tetragonal Ag1 Hg1 O1 [P4/mmm] by DFT (r2SCAN) => density of electronic states g(E) within roughly 0.2 eV on either side of the Fermi level 0.386 states/eV per atom, average Fermi velocity 5.485 10⁵ m/s
monoclinic Co1 Fe7 [C2/m] by DFT (PBE) => a-axis length 4.917 angstrom, unit-cell edge length b 16.09 angstrom, cell length c 2.462 angstrom, density 8.137 g/cc, mean distance to the closest neighbouring atom 2.454 angstrom, angle between the a and c axes of the conventional cell 109.5 deg
marcasite ruthenium diphosphide by hybrid DFT (HSE06) => calculated smallest valence-to-conduction band gap at the same k-point 1.757 eV
orthorhombic stannous oxide (SnO) [Cmc21], at 4 GPa by DFT-LDA (remark: doubtful) => volume per atom 15.1 Å³ per atom; vs experiment: SnO (Cmc21) at ambient pressure: volume = 19.88 Å³/atom (diffraction)